Simulation summary

V15Co [Cmmm] | DFT (PBEsol) | bulk modulus K 203 GPa; vs experiment: V0.9375Co0.0625 (alloy, Im-3m): bulk modulus = 173 GPa (ultrasonic pulse-echo)
RbTl2F7 [Cmmm] | PET-MAD-S 1.6 (machine-learned potential) | bulk modulus K 59 GPa
Nd2BiSb3O8I2 [I4mm] | SevenNet-0 (machine-learned potential) | bulk modulus K 51 GPa
BaAlAs2O8 [P-3m1] | DFT (PBEsol) | bulk modulus K 73 GPa
TiIrAu [C2/m] | DFT (PBEsol) | bulk modulus K 208 GPa
SrCoAsO6 [P312] | DFT (PBEsol) | bulk modulus K 116 GPa
Y3UBi4 [Pm-3m] | DFT (PBEsol) | bulk modulus K 61 GPa
ScAlTa2O8 [Cmmm] | MACE-MPA-0 (machine-learned potential) | bulk modulus K 190 GPa
La4SbSe2S [Imma] | DFT (PBEsol) | bulk modulus K 73 GPa
LaAu4AgGa2 [R-3m] | DFT (PBEsol) | bulk modulus K 105 GPa
Fe2Co3Pt5 [P4/mmm] | EAM (force field) | bulk modulus K 225 GPa
Mg2YPd [Cmcm] | DFT (PBEsol) | bulk modulus K 65 GPa